According to r²SCAN, ScPt2Ga7 (space group I4/mmm, no. 139) has an enthalpy of formation of -0.61 eV/atom.
At the r²SCAN level, ordered Hf0.5Zr0.5IrCoIn (space group P-4m2, no. 115) shows a net spin moment of 0.26 Bohr magnetons per atom.
According to r²SCAN, Co4MgIn3 (space group P4/mmm, no. 123) has a single-crystal elastic constant C33 of 218.5 GPa, a single-crystal elastic constant C44 of 97.11 GPa, a Hill-averaged Poisson ratio of 0.262, a speed of sound (longitudinal, polycrystalline) of 5.286 km s⁻¹, a transverse elastic wave velocity in the polycrystal of 3.003 km s⁻¹ and a Debye temperature from elastic constants of 408.9 K.
At the PBEsol+SOC level, RuPtPdNi5 (space group P4/mmm, no. 123) shows a density of states within about 0.2 eV of the Fermi energy of 1.596 states/eV per atom.
According to HISS, LaPt3Ge (space group P4mm, no. 99) has a density of states within about 0.2 eV of the Fermi energy of 0.488 states/eV per atom, a Hill shear modulus of 61.23 GPa, an isotropic Young's modulus in the Voigt–Reuss–Hill (VRH) scheme of 161.2 GPa, a single-crystal elastic constant C11 of 215.2 GPa, a single-crystal elastic constant C12 of 94.35 GPa and a single-crystal elastic constant C13 of 117.0 GPa.
According to r²SCAN, NbMo3Co3 (space group P-6m2, no. 187) ([11-20] axis strained uniaxially by -0.75%) has a volume of 13.4 Å³ per atom.
According to PBEsol, ZnAg7 (space group Fm-3m, no. 225) has a bulk modulus of 119 GPa.
At the r²SCAN level, In4Ga2N3As3 (space group P3m1, no. 156) (under biaxial strain of +0.75% in the (0001) plane) shows a volume of 20.1 Å³ per atom.
According to HSE06, CoPd4Sn5 (space group P4/mmm) (remark: doubtful: it includes the strain energy of another functional's geometry) has an enthalpy of formation of -0.29 eV/atom.
At the PBEsol level, Zr6GaP2 (space group P-62m, no. 189) (under biaxial strain of +1.5% in the (0001) plane) shows a volume of 19.1 Å³ per atom.
At the r²SCAN level, BaMnAlIn2 (space group P4/mmm, no. 123) (remark: without LO-TO splitting) shows an ω_max(Γ) of 377 cm⁻¹.
According to PET-OMat-S (machine-learned potential), B2Al2NP3 (space group P3m1, no. 156) ([11-20] axis strained uniaxially by -1%) has a volume of 13.5 Å³ per atom.
At the PET-OMat-S (machine-learned potential) level, Zr6WSb2 (space group P-62m) (remark: without LO-TO splitting) shows an ω_max(Γ) of 204 cm⁻¹.
At the r²SCAN level, ordered HgSnS0.5Te1.25Se0.25 (space group P2/m, no. 10) shows a density of states within about 0.4 eV of the Fermi energy of 0.334 states/eV per atom.
At the PBEsol+DMFT level, Ca4RuO6 (space group R-3c, no. 167) (-2.4% axial strain along [0001] at fixed cross-section) shows a long-time d-shell moment in the paramagnet (maximum over sites) of 1.663 μB and a maximum instantaneous local moment of a d shell of 2.034 μB.
According to HSE06, In2TiF6 (space group P-3m1) (+0.8% uniaxial strain along [1-100]) has a mean transverse strain ε_trans of -0.321 %.
At the SCAN+rVV10 level, AgP3O8 (space group C2/m) shows a median ħω of optical transitions of 12.55 eV.
At the MACE-MPA-0 (machine-learned potential) level, IrPd2NiSi4 (space group Pm, no. 6) shows a volume of 14.1 Å³ per atom.
At the PBEsol level, H4CrO2Cl2 (space group C2/m, no. 12) (parallel spins) shows a net spin moment of 0.44 Bohr magnetons per atom.
At the PBEsol level, Mn5Tl2Al (space group I4/mmm, no. 139) (remark: not the ground state) shows an enthalpy of formation of 0.36 eV/atom.
At the PBEsol level, a 2D slab of ordered GeSe0.5Te0.5 (biaxial strain ε∥ = -0.75%) shows an average nearest-neighbour interatomic distance of 2.598 Å, a separation of the outermost nuclei along the surface normal of 2.867 Å, a minimum first-shell distance around Se of 2.494 Å and a first-shell Se bond distance (max.) of 2.681 Å.
At the HSE06 level, CuAuSn (space group I4/mmm, no. 139) (under biaxial strain of +3% in the (001) plane) (remark: doubtful) shows a strain-induced change in total energy of 14.50 meV per atom.
At the DSH level, SrGeF (space group R-3m) (+4.5% shear strain between [1-100] and [11-20]) shows a computed band gap Eg of 1.13 eV.
Experiment gives Co (P63/mmc) an ordered moment of 1.71 μB (powder, for Co). According to WC, hcp Co (space group P63/mmc) has a density of states within about 0.2 eV of the Fermi energy of 0.848 states/eV per atom, a spin polarization P close to the Fermi level of -60.85 % and a highest spin magnetic moment among all atomic sites of 1.609 μB.